Simulation summary

## Hf(NEt2)4 adsorbed on Mo(110), with half a layer of O in threefold hollows (2×1), coverage 0.55 per nm², intact
r²SCAN+rVV10 results
remark: at best metastable, as a reacted form is lower in r2SCAN+rVV10
largest change in d(C–N) from the free to the adsorbed molecule: 0.022 angstrom

## CHC* on Al-terminated θ-CuAl2(001), simulation cell of 1.46 nm² in the surface plane
r²SCAN+rVV10//rev-vdW-DF2 results
remark: not checked against measurements
E_f per adsorbate at 0.7 nm⁻² (average, referenced to CH4(g) and H2(g)): 3.79 eV

## third transition state in the aqueous cleavage of the Sn-O bond of Sn(CH3)(OH)2-OSn(OH)2CH3 (a cluster model of a tin-oxo resist) by HF, 3 further explicit waters, etchant at 1 mol/L, a path on which the metal first binds the new group; at this point: 3 H transfers
B3LYP-D4/C-PCM results
r(Sn–O_leaving): 2.233 angstrom
magnitude of the unstable-mode frequency: 544 cm^-1

## amorphous HfO2 with 6.7 OH/nm², reaction Hf(NEtMe)4 → HfC12H32N4(H)* (in which the surface's O-H bond parts, with what it took from the surface in brackets; Hf(NEtMe)4 = tetrakis(ethylmethylamido)hafnium) at a full inhibitor layer of aniline (bound by aniline + OH* → C6H6N* + H2O; 4.2 per nm²), less one molecule per cell,, surface cell area 1.19 nm², p = 10 Pa
transition-state theory on ωB97M-V//r²SCAN+rVV10 results
remark: not checked against measurements; crowded by its periodic images; one patch of a glass that a learned potential made; with estimated vibrations
activation energy for reaction out of the adsorbed state from the Arrhenius equation at 250 °C: 0.18 eV
log10 of the rate constant from the adsorbed state in s⁻¹ at 250 °C: 9.3
log10 of the forward rate per site in s⁻¹ at 250 °C, ignoring the reverse reaction: 3.1

## amorphous In-Ga oxide (In:Ga = 3:1), In atom (bonded to 6 O; 3.46 Å from the defect) at interstitial H (charge -1; as H on metal; nearest metals In at 1.8 Å, In at 2.1 Å, In at 3.1 Å, In at 3.5 Å and In at 3.7 Å)
LAK on r²SCAN geometries results
remark: such values missed their lab check, which had only other elements; a learned potential made the glass; usually not the lowest form at this charge
¹¹⁵In quadrupole coupling C_Q (eQV_zz/h): -223 MHz

## O occupying an interstitial site at the (131) twin boundary of C54-structured TiSi2, solute coverage 2.74 nm⁻², axes a < b < c
r²SCAN + Landauer transport results
remark: this method missed its lab check on pure metals' clean boundaries; may not be converged
additional specific resistance due to the solute: -0.13 fΩ m²
areal resistance: 1.81 fΩ m²
average electron reflection coefficient: 53.1 %
Landauer conductance per unit area: 0.2928 ×10¹⁵ S/m²

## amorphous InGaZnO4, In atom (neighbours O at 2.08, 2.09, 2.14, 2.25, 2.30 and 2.47 Å; nearest metal Zn at 3.19 Å; 5.2 Å from the defect) at an O vacancy (charge +1; the missing O was bonded to 2 In, 1 Ga and 1 Zn; nearest metals Ga at 1.7 Å, In at 2.4 Å, Zn at 2.6 Å, In at 2.8 Å and Zn at 3.2 Å)
LAK on r²SCAN geometries results
remark: not checked against measurements; a learned potential made the glass; the isotropic part lacks core polarization; this form is never the stable one in HSE06
Fermi contact term for ¹¹⁵In: 49.1 MHz
principal hyperfine parameter A_ii of ¹¹⁵In (smallest in magnitude): 47.7 MHz
second-strongest principal hyperfine coupling to the indium-115 nucleus: 47.8 MHz
principal ¹¹⁵In hyperfine coupling constant of greatest magnitude: 51.8 MHz

## (0001) surface of β-Si3N4 with NH2 and NH coverages of 6.0 and 6.0 nm⁻², Hf atom (in H7HfIN3Si; bonded to 3 N, and to 4 N of the surface) of the adsorbed product of the step Hf-N-H* + SiH2I2 → Hf-N-SiH2I* + HI (earlier: HfCl4 binds at N-H and loses Cl as HCl, then NH3 replaces the grafted group's Cl with NH2, releasing HCl (three times)), coverage = 0.67/nm2
r²SCAN+rVV10 results
remark: the product may have lower forms
minimum bond distance r_min(Hf–N): 2.12 angstrom
longest Hf–N bond: 2.15 angstrom
shortest Hf–N_surf bond distance: 2.16 angstrom
largest Hf(adsorbate)–N(surface) bond distance: 2.76 angstrom
height relative to the topmost heavy atom of the surface before adsorption: 0.7 angstrom

## NiAl in Pm-3m, interstitial P, most stable site, P next to 4 Ni and 4 Al
r2SCAN meta-GGA results
remark: rough, from a coarse k-mesh
relaxation volume: 23.2 Å3

## an extra Co atom in amorphous HfSiO4, Fermi level at mid-gap
DD-PBE0 on r²SCAN geometries results
remark: not checked against measurements; a learned potential made the glass
equilibrium charge state: 2 e

## BaIrP in P213
r2SCAN meta-GGA results
a-axis length: 6.501 angstrom
experiment: a = 6.531 Å

## Ga-substituted m-phase Hf0.5Zr0.5O2 (P21/c) with a Ga cation fraction of 6.25% and a compensating O-vacancy fraction of 1.56%, Hf15Zr15Ga2O63 SQS supercell, one configuration, matched to the polar phase's (001) plane at +2% biaxial strain, own lowest-energy orientation
r²SCAN+rVV10 results
Bader charge of Ga (average): 2.00 e
Bader charge of Hf (average): 2.72 e
Bader charge of Zr (average): 2.68 e
Bader charge of O (average): -1.35 e